Simulation summary

According to rSCAN, hcp Cd (under an applied pressure of 1.5 GPa) has a density of electronic states g(E) within roughly 0.2 eV on either side of the Fermi level of 0.260 states/eV per atom.
At the HSE06 level, the tin cadmium sulfide SnCdS2 (P-3m1) (using the SnHgS2 cell parameters) shows a calculated E_gap of 0.00 eV.
At the rVV10 level, C20H16Br4InS8Se8 (P-1) shows a V/N of 16.0 Å3/atom.
As measured, MgGeO3 (R-3) has a volume of 9.67 Å³/atom (diffraction). At the optPBE-vdW level, ilmenite-type MgGeO3 (R-3) shows a V/N of 10.1 Å3/atom.
At the r²SCAN level, NiAs-type AlP (P63/mmc) shows a density of electronic states g(E) within roughly 0.2 eV on either side of the Fermi level of 0.126 states/eV per atom.
According to LDA (VWN), the strontium palladium arsenide SrPdAs (P-6m2) has a Fermi-surface average of vF of 5.575 10⁵ m/s.
According to r²SCAN, Mn2IrCo2PdGa2 (Pmmm) has a density of 10.52 g/cm³ and a mean nearest-neighbor separation of 2.562 Å.
According to PET-MAD-S 1.6 (machine-learned potential), ordered Hf1.5Ti0.5BiAs (P-3m1) (ordered P-3m1 structure with 50% unlike-atom pairs) has a formation enthalpy of -0.72 eV per atom.
At the GGA-PBEsol level, FeCo4Ni2 (R3m) (-0.5% biaxial strain in the (0001) plane) shows a V/N of 10.4 Å3/atom.
According to HSE06, Mg5SSeTe3 (R3m) has a calculated E_gap of 2.52 eV.
At the mBEEF level, the nickel silicide Ni2Si (Pnma) ((100)-plane biaxial strain: -2.25%, cell clamped out of plane) shows a density of electronic states g(E) within roughly 0.4 eV on either side of the Fermi level of 0.362 states/eV per atom.
At the RPA@r²SCAN level, Au2BiSe (R-3m) (remark: doubtful: it includes the strain energy of another functional's geometry) shows a formation enthalpy of 0.06 eV per atom.
According to MACE-MPA-0 (machine-learned potential), the barium manganese iron oxide Ba3Mn2FeO9 (P3m1) (remark: doubtful) has a min. optical phonon freq. at Γ (imag. as negative) of 66.57 cm^-1.
According to TM, Co3IrNi2 (P2/m) has a density of electronic states g(E) within roughly 0.2 eV on either side of the Fermi level of 1.074 states/eV per atom, a DOS spin polarization near EF of -53.13 % and a highest spin moment of any atom of 1.759 Bohr magnetons.
At the r²SCAN level, the calcium aluminum arsenide CaAl2As2 (R-3m) shows a V/N of 23.3 Å3/atom.
At the r²SCAN level, IrRh6Cd (P4/mmm) (remark: doubtful: the average over energy may be far from the value at the Fermi level itself, and can even change the other way) shows a density of electronic states g(E) within roughly 0.2 eV on either side of the Fermi level of 0.982 states/eV per atom.
According to SevenNet-l3i5 (machine-learned potential), AgNi2SbTe4 (I-42m) has a formation enthalpy of -0.07 eV per atom.
Experiment gives InN (P63mc) a volume of 15.39 Å³/atom (diffraction). At the MS0 level, rock-salt InN (Fm-3m) shows a V/N of 12.6 Å3/atom.
According to PET-OMat-S (machine-learned potential), WRu2Ni3Al4 intermetallic (P4mm) (+1% uniaxial strain parallel to [110]) has a V/N of 13.0 Å3/atom.
At the WC level, NbMoAl6 intermetallic (P4/mmm) (-4.5% uniaxial strain parallel to [001]) shows a calculated E_gap of 0.00 eV.
According to HSE06, Au5Cu4Bi intermetallic (P3m1) has a V/N of 17.6 Å3/atom.
According to evGW0@r²SCAN, the magnesium lead zinc telluride Mg2PbZnTe4 (Pm) (+0.5% uniaxial strain parallel to [100]) has a calculated E_gap of 1.42 eV.
At the HSE06 level, Cs2Pb2STe2 (C2/m) shows a calculated direct band gap of 1.792 eV and a directionally averaged hole effective mass (harmonic mean) of 1.013 m_e.
At the r²SCAN level, Pt2PbSn intermetallic (Fdd2) shows a Debye temperature ΘD from the average sound velocity of 203.0 K.
According to r²SCAN, Ti6CuGa2 (P-62m) has a V/N of 16.1 Å3/atom.
At the AM05 level, ordered Hg0.2Mg0.8Se0.4Te0.6 (R3m) (+0.8% uniaxial strain parallel to [11-20]) shows a directionally averaged hole effective mass (harmonic mean) of 0.281 m_e.
According to LDA, ordered Hg0.25Cd0.75Te0.25Se0.75 (R3m) has a formation enthalpy of -0.41 eV per atom.
At the HSE06 level, Cs2Ag2ZrSe4 (C222) (C222 order with 50% unlike pairs) shows a calculated E_gap of 2.35 eV.
According to SevenNet-l3i5 (machine-learned potential), the yttrium scandium aluminum nitride YScAl2N4 (R3m) (remark: without LO-TO splitting) has a highest-frequency Γ mode without LO–TO splitting of 796 cm^-1.
At the MACE-MPA-0 (machine-learned potential) level, the sodium lanthanum niobium oxide NaLaNb2O6 (P4/mmm) shows a formation enthalpy of -2.78 eV per atom.
Experiment gives CrB2 (P6/mmm) a volume of 7.82 Å³/atom (diffraction). At the LDA level, AlB2-type CrB2 (P6/mmm) (remark: doubtful) shows a V/N of 7.2 Å3/atom.
According to GGA-PBEsol, HfZrO4 (Pm) has a calculated direct band gap of 3.806 eV.